Calculated properties

Crystal	Symmetry	Case	Theory	Remark	Result	experiment
MnLi2Cl4	I-42m	up-up-down spin configuration	DFT-PBEsol	-	maximum site-projected spin moment 4.331 μB; relative total energy (ferromagnetic start = 0) -0.906 meV per Mn atom	-
Rh12Mn2WCr	I4/mmm	-	DFT-PBEsol	-	enthalpy of formation -0.2 eV/atom	-
Cs8SeSTe2	P2/m	in the Rb8SeSTe2 lattice	vdW-DF-C09	-	calculated smallest direct gap 1.925 eV	-
MgP2O6	P-31m	in the MgAs2O6 lattice	HSE06+BSE	-	exciton binding energy (lowest direct state) 0.584 eV; E_X (lowest bright state) 5.383 eV; index of refraction n at a wavelength of 589 nm accounting for electron-hole attraction 1.810	unstrained MgP2O6 (amorphous): refractive index 1.4974 (at 546.06 nm, melt-quenched glass)
Ca	I4/mmm	-	r2SCAN+rVV10	-	volume 43 Å3/atom	Ca (Fm-3m): volume 43.93 Å³/atom (298 K, diffraction)
SnCu14Mn	P4/mmm	-	DFT-HSE06	-	volume 13 Å3/atom	-
V2Ti4C3N3	P3m1	-	DFT-r2SCAN	doubtful: two programs disagree under PBEsol	net magnetic moment μ 0.2 μB/atom	-
Al3CuAs2S2	P-4m2	-	SCAN+rVV10	-	volume 20 Å3/atom	-
Zr8Co6PdPt	P2/m	-	EAM (force field)	-	volume 17 Å3/atom	-
Au7W	Fm-3m	-	DFT-PBEsol	-	density of states within about 0.2 eV of the Fermi energy 1.167 states/eV per atom; arithmetic mean of the Voigt and Reuss shear moduli 21.47 GPa; Hill Young's modulus E_H 62.11 GPa; C11 206.1 GPa; C12 186.2 GPa; C44 35.71 GPa	-
Cu5Ni6Co	Immm	-	PBEsol+DMFT	-	calculated band gap E_g 0.0 eV	-
hexagonal Mn5Ge3	P63/mcm	under biaxial strain of +1.2% in the (0001) plane	CHGNet 0.3.0 (machine-learned potential)	-	volume 14 Å3/atom	-
InAgSe2	Amm2	-	PET-OMat-S (machine-learned potential)	-	arithmetic mean of the Voigt and Reuss shear moduli 11.31 GPa; Hill Young's modulus E_H 31.08 GPa; highest Gamma-point phonon wavenumber of the calculated cell 201.2 cm^-1; relative energy E_rel (reference: I-42d ordering) 67.93 meV/atom; polycrystalline Poisson's ratio ν (Hill average) 0.374; polycrystalline longitudinal elastic wave velocity v_l 3.228 km s⁻¹	InAgSe2 (I-42d): longitudinal speed of sound 3.3 km/s (by ultrasonic resonance interference, on a polycrystal)
MgCaSrPAs	Cmc21	under biaxial strain of +3.6% in the (100) plane	mBEEF	-	effective mass of electrons 0.44 m0	-
CuNiCo2	P21/m	uniaxial strain ∥ [100]: +1.5%	DFT-HSE06	doubtful: the run may have ended in a false, metastable or unconverged electronic or spin state	density of states within about 0.2 eV of the Fermi energy 0.331 states/eV per atom; spin polarisation near the Fermi level -41.77 %; maximum site-projected spin moment 2.203 μB	-
CuMn4Hf5	P4/mmm	-	MACE-MPA-0 (machine-learned potential)	-	volume 16 Å3/atom	-
Ga2InP2Sb	Imm2	ε_biax = +1.5% in the (010) plane, all other strains zero	PET-OMAD-S (machine-learned potential)	-	energy relative to the unstrained structure 4.730 meV/atom; average in-plane normal stress (+ tensile, − compressive) 2.016 GPa	-
GaIn2PtZr4	I4/mmm	-	DFT-HSE06	-	density of states within about 0.4 eV of the Fermi energy 0.548 states/eV per atom	-
Al3Ga3InAs7	R3m	under biaxial strain of -2.25% in the (0001) plane	DFT-PBEsol	-	volume 23 Å3/atom	-
TaWCo3Al3	Pmm2	-	DFT-r2SCAN	-	net magnetic moment μ 0.5 μB/atom	-
Cr3Pb2As2O2	I-4m2	under biaxial strain of -2% in the (001) plane	DFT (LDA)	-	density of states within about 0.2 eV of the Fermi energy 0.676 states/eV per atom; spin polarisation near the Fermi level 35.09 %; maximum site-projected spin moment 2.969 μB	-
SOI2	P21/m	-	evGW0@r2SCAN	-	calculated band gap E_g 2.3 eV	-
NiCoFe2Cu	P4mm	-	DFT-HSE06	-	net magnetic moment μ 1.7 μB/atom	-
PtFe3Zr8	C222	-	DFT-r2SCAN	-	distance from zirconium to the furthest atom in its first coordination sphere 2.831 Å	-
Cr3Cu2SbS8	R-3m	-	SevenNet-0 (machine-learned potential)	-	C44 28.11 GPa; polycrystalline Poisson's ratio ν (Hill average) 0.315; polycrystalline longitudinal elastic wave velocity v_l 5.151 km s⁻¹; polycrystalline shear wave velocity 2.675 km s⁻¹; elastic Debye temperature θ_D 339.1 K	-
Cd3Hg4STe6	R3m	-	Stillinger-Weber (force field)	-	lowest zone-centre optic mode frequency (negative when imaginary) 18.74 cm^-1	-
InSbSeTe2	R-3m	R-3m ordering, 33% unlike pairs	r2SCAN+D3(BJ)	doubtful	effective mass of electrons 0.23 m0	-
Rb3ReH6	Fm-3m	-	DFT-r2SCAN	-	density of states within about 0.2 eV of the Fermi energy 0.611 states/eV per atom; spin polarisation near the Fermi level -100 %; maximum site-projected spin moment 1.926 μB	-
K2Sn2O5	C2/m	-	MACE-MPA-0 (machine-learned potential)	-	volume 19 Å3/atom	-
Pt5Co3	Cmmm	spin polarisation off	SOGGA11	-	density of states within about 0.4 eV of the Fermi energy 2.129 states/eV per atom; energy relative to the ferromagnetically initialized state 317.0 meV per Co atom	-
Cu4TlRbCl4I2	Pm	-	SG4	-	volume 26 Å3/atom	-
CdI2-type SiS2	-	[0001], [11-20] shear strain component = +2.25%	HSE06+D3	doubtful	effective mass of electrons 0.38 m0	-